DFT results

alpha-Si$_{3}$N$_{4}$ (-1% (11$\bar{2}$0) biaxial strain) was studied in GGA-PBEsol, where its E$_{strain}$ equals 3.128 meV atom⁻¹ and its mean in-plane normal stress in the tension-positive convention equals -4.640 GPa.
TaScSr$_{2}$O$_{6}$ (C2/c) (+1% (001) biaxial strain) was studied in MACE-MPA-0 (machine-learned potential), where its min. optical phonon freq. at Γ (imag. as negative) equals -63.19 1/cm.
Within GGA-PBEsol, AlGa$_{2}$N$_{3}$ (Cmc2$_{1}$) (-0.8% (001) biaxial strain) is found to have a lattice parameter along the a axis of 3.133 Å, a b of 16.26 Å, a unit-cell edge length c of 5.147 Å, a theoretical density of 5.279 g/cm³, a mean nearest-neighbour (NN) spacing of 1.901 Å and a smallest first-neighbour distance of aluminum of 1.877 Å.
Within GGA-PBEsol, a 2D sheet of NbOBrI (in-plane ε$_{xx}$ = ε$_{yy}$ = +1.5%) is found to have an IP of 5.20 eV.
Within GGA-PBEsol, AuAgCl$_{2}$ (R$\bar{3}$m) is found to have a theoretical density of 7.770 g/cm³, a mean nearest-neighbour (NN) spacing of 2.723 Å, a lattice parameter along the a axis of 3.990 Å, a unit-cell edge length c of 17.47 Å and a ⟨d$_{NN}$⟩ (Au site, 6-fold coordination) of 2.721 Å.
Within LDA, Nb (Fm-3m) is found to have a volume of 17.7 Å³ per atom. In the lab, Nb (Im-3m) shows a volume of 18.07 Å³/atom (diffraction).
VScCl$_{6}$ (P$\bar{3}$1m) was studied in MACE-MPA-0 (machine-learned potential) (remark: doubtful: it includes the strain energy of another functional's geometry), where its heat of formation equals -1.77 eV per atom.
GaIn$_{3}$N$_{3}$As (P3m1) (shear strain of +4.5% between the [0001] and [11$\bar{2}$0] directions) was studied in PET-OMAD-S (machine-learned potential) (remark: without LO-TO splitting), where its highest Γ-point phonon frequency equals 550 1/cm.